Computed values

When bulk InGaP2 (CuPt-ordered, R3m) is measured, the band gap is 1.8 eV (298 K, approximate, spontaneously ordered sample). We ran HSE06@PBE on CuPt-ordered InGaP₂(112̄0) (No. 160) (4.0 Å thick film) and found that its computed band gap is 2.53 eV. When an ultrathin sheet of 3R-MoS₂ (4-layer) is calculated with HSE06@PBE, the computed band gap is 1.39 eV. When Cl1 I1 Na1 Rb1 (No. 99) is calculated with HSE06@PBE, the computed band gap is 4.60 eV. We ran PBE0@PBE on the (001) surface of AlTaO4 (C2/m) (18.6 Å film) and found that its computed band gap is 6.39 eV. When bulk ZrO2 (phase not stated) is measured, the band gap is 5.6 eV (nominal reported gap). We ran HSE06@PBE on the (001) surface of rutile-type ZrO2 (P42/mnm) (6.5 Å film) and found that its computed band gap is 5.93 eV. Measurements on C1 W1 (P-6m2) find a band gap of 0 eV (a metal, no gap). We ran DFT-r2SCAN on C1 W1 (No. 186) and found that its computed band gap is 0.00 eV. Experimentally, bulk SrTe (Fm-3m) has a smallest direct gap of 3.6 eV (optical spectroscopy). We ran DFT-r2SCAN on rock-salt SrTe(001) (13.4 Å thick film) and found that its computed band gap is 2.31 eV. When Cu2 Ga1 O4 Sc1(112̄0) (No. 164) (6.2 Å thick film) is calculated with DFT-PBEsol, the computed band gap is 1.06 eV. When beta-Ge₃N₄ (No. 176) is calculated with revPBE, the computed band gap is 2.22 eV. Experiment gives bulk Au (Fm-3m) a band gap of 0 eV (a metal, no gap). We ran DFT-r2SCAN on Au(111) (21.2 Å thick film) and found that its computed band gap is 0.00 eV. When Br4 Ca4 Si1 (No. 215) is calculated with DFT-HSE06, the computed band gap is 1.14 eV. When bulk ZnSe (F-43m) is measured, the band gap is 2.67 eV (300 K, direct). When a sheet of ZnSe (P4/nmm) (4 layers) is calculated with HSE06@PBE, the computed band gap is 2.65 eV. We ran DFT-PBEsol on C2 Ge2 Si11 Sn1 (No. 8) and found that its computed band gap is 0.00 eV. In experiments on KBiS2 (R-3m), the optical gap is 1.55 eV (at room temperature, by diffuse reflectance, on a powder). We ran DFT-r2SCAN on beta-KBiS₂(101̄0) (6.0 Å thick film) and found that its computed band gap is 0.00 eV. When Mo1 Se3 (No. 130) is calculated with GFN1-xTB (tight binding), the computed band gap is 0.28 eV. When Ga0.75Al0.25As (alloy, F-43m) is measured, the band gap is 1.81 eV (film, 300 K, direct, reflectivity). We ran HSE06@PBE on AlGa3As4 (P-4m2) and found that its computed band gap is 1.75 eV. We ran DFT-PBEsol on Bi4 I1 Na1 O6 (No. 191) and found that its computed band gap is 1.90 eV. When an ultrathin sheet of Hf1 Pt1 S4 (No. 12) (2-layer) is calculated with HSE06@PBE, the computed band gap is 1.63 eV. When Mo2 S2 Se1 Te5 W2 (No. 6) is calculated with DFT-HSE06, the computed band gap is 1.05 eV. We ran HSE06@PBE on As4 B3 Ga1 (No. 215) and found that its computed band gap is 1.12 eV. When Al2 In1 O6 Sc1 (No. 8) is calculated with DFT-PBE, the computed band gap is 3.40 eV. We ran r2SCANh on Nd1 O8 Ta2 Y1 (No. 3) and found that its computed band gap is 4.34 eV. We ran DFT-HSE06 on Si1 Sn1 (No. 187) (remark: doubtful: differences from other cells or methods may come from unequal k-meshes, smearings or other settings) and found that its computed band gap is 0.54 eV. When the (11-20) surface of HfNbCN (R3m) (6.3 Å film) is calculated with DFT-PBEsol, the computed band gap is 0.00 eV.